Computed values

DFT-r2SCAN run on monoclinic Eu3Sn2Se2Te3 [C2/m], using the Cd3Sn2Se2Te3 cell parameters finished: magnetic moment = 2.1 μ_B/atom
PET-MAD-S 1.6 (machine-learned potential) run on orthorhombic Cr2B, uniaxial strain ∥ [100]: +1.5% finished: volume = 9 Å³/atom [expt.: unstrained Cr2B (I4/mcm): volume 9.67 Å³/atom (diffraction)]